rVV10 predicts that an ultrathin sheet of Bi2PbPo4 (R-3m) (2L) has an IP of 4.95 eV.

LDA predicts that the (100) facet of perovskite GaYO3 (Pnma) (11.1 Å thin film) has an IP of 6.63 eV.

sX-LDA gives the (110) facet of Ag2SiAs2 (I-42d) (12.0 Å thin film) an IP of 5.46 eV.

SG4 gives silicon-site germanium in a sheet of ScSiSe3 (substitution level 1/8) an IP of 5.89 eV.

LDA gives an ultrathin sheet of 3R-WS2 (R3m) (3L) (remark: doubtful) an IP of 5.48 eV. When WS2 (R3m) is measured, the ionisation energy is 5.74 eV (film, 1 layer).

sX-LDA predicts that the (010) facet of Ba2GeBi2 (C2/m) (6.9 Å thin film) has an IP of 3.28 eV.

optB88-vdW predicts that the (010) facet of Ca2MgSbBi (Cmc2_1) (8.7 Å thin film) has an IP of 3.09 eV.

HSE06 predicts that the (001) facet of BeP2 (P2_1/c) (3.4 Å thin film) has an IP of 5.85 eV.

r2SCAN gives the (001) facet of FeTlBr4 (Pnna) (15.2 Å thin film) (remark: not the ground state) an IP of 7.10 eV.

PBEsol gives the (010) facet of SnPbSSe (Cm) (4.2 Å thin film) an IP of 5.29 eV.

r2SCAN predicts that the (100) facet of CeTeCl (P4/nmm) (4.4 Å thin film) has an IP of 4.48 eV.

HSE06 gives the (0001) facet of ordered Sn0.5Ge0.5 (P6_3/mmc) (d_slab = 21.2 Å, hydrogen termination) an IP of 4.63 eV.

HSE06 gives a sheet of MnAs2F12 (P-1) (2 layers) an IP of 10.11 eV.

BEEF-vdW gives the (110) surface of BaScAuTe3 (Cmcm) (8.3 Å film) an IP of 4.55 eV.

r2SCAN predicts that the (11-20) facet of Al2In3P3Sb2 (R3m) (6.3 Å thin film) has an IP of 5.26 eV.

PBEsol predicts that zinc-site cadmium in a sheet of ZnSnSSe (substitution level 1/9) (remark: doubtful) has an IP of 5.58 eV.